Within r2SCAN meta-GGA, Ra3Ba2Zr3O11 (P4mm, no. 99) is found to have a net spin moment of 0.00 μ_B/atom.

Within r2SCAN+U, CoHfF6 (R-3, no. 148) is found to have a net spin moment of 0.00 μ_B/atom.

CsZnMoF6 (Imma, no. 74) was studied in r2SCAN+U (remark: the magnetic order is undecided), where its net spin moment equals 0.33 μ_B/atom.

Gd2LuFeO6 (P21/c) was studied in r2SCAN meta-GGA, where its net spin moment equals 0.00 μ_B/atom.

potassium tetrafluorocuprate(II) (K2CuF4) (I4/mmm, no. 139) was studied in r2SCAN+rVV10, where its net spin moment equals 0.14 μ_B/atom.

Within r2SCAN meta-GGA, Ba2Mn2ZnAs2O2 (I4/mmm, no. 139) is found to have a net spin moment of 0.00 μ_B/atom.

Within r2SCAN+rVV10, ordered Rb0.25Li0.75Br (P63mc, no. 186) is found to have a net spin moment of 0.00 μ_B/atom.

Within r2SCAN meta-GGA, Cu2HgSe2 (P21/c, no. 14) is found to have a net spin moment of 0.00 μ_B/atom.

Zr2PdAu3Zn2 (P4/nmm, no. 129) was studied in GGA-PBE, where its net spin moment equals 0.00 μ_B/atom.

Within r2SCAN meta-GGA, NiSiP2 (Immm) is found to have a net spin moment of 0.00 μ_B/atom.

Within r2SCAN+rVV10, potassium palladium(II) chloride (K2PdCl4) (P4/mmm, no. 123) is found to have a net spin moment of 0.00 μ_B/atom.

Within r2SCAN+U, KFeO2 (P6322) is found to have a net spin moment of 0.00 μ_B/atom.

Within HSE06 hybrid DFT, lithium orthoniobate (Li3NbO4) (I-43m, no. 217) is found to have a net spin moment of 0.00 μ_B/atom.

Within r2SCAN+U, Cs2FeAuF6 (P4/mmm) is found to have a net spin moment of 0.00 μ_B/atom.

Within HSEsol, CsBaTe2 (C2/m, no. 12) is found to have a net spin moment of 0.00 μ_B/atom.

Within r2SCAN meta-GGA, Li3Sc3As4 (R-3m, no. 166) is found to have a net spin moment of 0.00 μ_B/atom.

Within r2SCAN+D4, SiCl3F (Pnma, no. 62) is found to have a net spin moment of 0.00 μ_B/atom.

Within GGA-PBE, Li2NiMn3O8 (R-3m, no. 166) is found to have a net spin moment of 0.50 μ_B/atom. Experiment gives LiNi0.5Mn1.5O4 (cation-ordered cubic spinel, P4332) a saturation moment per atom of 0.4571 μB (powder, 2 K, VSM magnetization isotherm).

Within r2SCAN meta-GGA, Li5EuS4 (R-3m, no. 166) (remark: the magnetic order is undecided) is found to have a net spin moment of 0.60 μ_B/atom.

Within r2SCAN meta-GGA, rubidium sulphide (Rb2S) (Pbcm, no. 57) is found to have a net spin moment of 0.00 μ_B/atom.

rock-salt scandium antimonide was studied in r2SCAN+rVV10, where its net spin moment equals 0.00 μ_B/atom.

KLiCd2BiSb (Amm2, no. 38) was studied in r2SCAN meta-GGA, where its net spin moment equals 0.00 μ_B/atom.

Within r2SCAN meta-GGA, FeV2O6 (P42/mnm, no. 136) (remark: the magnetic order is undecided) is found to have a net spin moment of 0.00 μ_B/atom.

Within r2SCAN meta-GGA, Co2TaSn (Fm-3m) is found to have a net spin moment of 0.75 μ_B/atom.

RbLiCrO4 (P31c, no. 159) was studied in r2SCAN meta-GGA, where its net spin moment equals 0.00 μ_B/atom.

silver(I) telluride (Ag2Te) (Pm-3m, no. 221) was studied in GGA-PBE, where its net spin moment equals 0.00 μ_B/atom.

Within r2SCAN meta-GGA, Na2Pd2O3 (P21/m) is found to have a net spin moment of 0.00 μ_B/atom.

Within r2SCAN meta-GGA, half-Heusler LiGaSi is found to have a net spin moment of 0.00 μ_B/atom.

Within r2SCAN meta-GGA, NpTcB4 (Cmmm, no. 65) (remark: the magnetic order is undecided) is found to have a net spin moment of 0.00 μ_B/atom.

Within r2SCAN+rVV10, BiAuOS (Cmme, no. 67) is found to have a net spin moment of 0.00 μ_B/atom.

Within r2SCAN+U, Cr4O5(OH)3 (Cm, no. 8) is found to have a net spin moment of 0.73 μ_B/atom.

CuZn4As3 (Cm) was studied in r2SCAN+rVV10, where its net spin moment equals 0.00 μ_B/atom.